Calculated properties

- Ba3Ag9Al2 (space group Immm): r²SCAN average volume per atom 25 Å^3/atom
- Cs2AgBiI6 (space group Fm-3m, cubic): r2SCAN+rVV10 average volume per atom 43 Å^3/atom
- Ac2CuAlO6 (space group P4/mmm): r²SCAN average volume per atom 12 Å^3/atom
- ScHfPtZn (space group F-43m, cubic): r²SCAN average volume per atom 18 Å^3/atom
- DyPtGa (space group Pnma, orthorhombic): r²SCAN average volume per atom 19 Å^3/atom
- Y4MgZnAl2 (space group R-3m): r²SCAN average volume per atom 24 Å^3/atom
- LaRuZn4 (space group Pmma): r²SCAN average volume per atom 18 Å^3/atom
- KNb2Cl11 (space group P-1, triclinic): r2SCAN+rVV10 average volume per atom 26 Å^3/atom
- LiGaCr4Se8 (space group F-43m, cubic): r²SCAN average volume per atom 21 Å^3/atom
- SrZnSb2 (space group I4/mmm, tetragonal): r2SCAN+rVV10 average volume per atom 27 Å^3/atom; vs lab value: SrZnSb2 (Pnma): volume 28.08 Å³/atom (diffraction)
- CuAlI2Cl2 (space group C2, monoclinic): r2SCAN+rVV10 average volume per atom 31 Å^3/atom
- PdV2S6 (space group C2/m, monoclinic): r2SCAN+rVV10 average volume per atom 18 Å^3/atom
- NbPdAu (space group I4mm, tetragonal): r²SCAN average volume per atom 17 Å^3/atom
- CsCoScF6 (space group C2/m, monoclinic): r2SCAN+U average volume per atom 17 Å^3/atom
- BaGa2As (space group Cm, monoclinic): r2SCAN+rVV10 average volume per atom 25 Å^3/atom
- MgCu2P2 (space group P-3m1): r²SCAN average volume per atom 16 Å^3/atom